First-principles data

With SevenNet-l3i5 (machine-learned potential), we obtain for In6As2PSb3 (P31m) a C44 of 15.27 GPa. With GGA-PBEsol, we obtain for a freestanding sheet of ordered In0.5Ga0.5Te (remark: doubtful) an ionization potential (IP) of 5.38 eV. With GGA-PBE, we obtain for LaYCr2O6 (R3, No. 146) (at 5 GPa) a calculated Eg^dir of 1.506 eV. With GGA-PBE, we obtain for CdVO3 (P4mm, No. 99) a density of states within about 0.2 eV of the Fermi energy of 0.468 states/eV per atom and a largest atomic spin magnetic moment of 0.642 μ_B. Calculations on HfSSe (P3m1) (+1.5% biaxial strain in the (0001) plane, other dimensions held) with vdW-DF (remark: without LO-TO splitting) yield a highest phonon wavenumber at q = 0 (without LO–TO splitting) of 281 cm^-1. With GGA-PBE, we obtain for KLaPt2Sb2 (Pmm2, No. 25) ((001) plane strained biaxially by -1%) a longest K bond length in the first coordination shell of 3.501 Å and a lattice strain perpendicular to the (001) planes of 0.916 %. As measured, NiMn (Pm-3m) at ambient pressure has a volume of 13.23 Å³/atom (diffraction). Calculations on B2 NiMn (at 15 GPa) with MEAM (force field) yield a volume per atom of 10.8 Å3/atom. With MACE-MPA-0 (machine-learned potential), we obtain for Ga2TeS (P4/mmm) (remark: without LO-TO splitting) a highest phonon wavenumber at q = 0 (without LO–TO splitting) of 148 cm^-1. Calculations on Zn3P2 (Pn-3m) with r2SCAN meta-GGA yield a density of states within about 0.2 eV of the Fermi energy of 0.074 states/eV per atom. Calculations on WMoS3Se (P3m1, No. 156) with MACE-MPA-0 (machine-learned potential) (remark: doubtful: it includes the strain energy of another functional's geometry) yield a formation enthalpy of -0.74 eV/atom. With MACE-MPA-0 (machine-learned potential), we obtain for In5PAs2Sb2 (R3m) (+1% biaxial strain in the (0001) plane) a strain energy of 1.787 meV per atom and a mean in-plane stress σ∥ (positive = tensile) of 0.901 GPa. Calculations on PdPtCo2O4 (C2/m, No. 12) (+1% uniaxial deformation along [001]) with GGA-PBE yield a volume per atom of 10.6 Å3/atom. With r2SCAN meta-GGA, we obtain for hcp metallic lithium a density of states within about 0.2 eV of the Fermi energy of 0.456 states/eV per atom and an average band velocity magnitude at EF of 8.413 10⁵ m/s. With HSE06@PBE, we obtain for SnSiO4 (C2) (-2% uniaxial strain along [100]) a calculated Eg^dir of 4.663 eV. With GGA-PBEsol, we obtain for ordered Cd0.6Zn0.4O (I4/mmm, No. 139) a formation enthalpy of -1.14 eV/atom. Experiment gives FeSe2 (phase not stated) a formation enthalpy of -108.7 kJ/mol (298.15 K, derived from measured decomposition enthalpy at 857 K, decomposition calorimetry). Calculations on FeSe2 (iron diselenide) (P63/mmc, No. 194) with DFT-LDA (remark: doubtful: it includes the strain energy of another functional's geometry) yield a formation enthalpy of -0.26 eV/atom.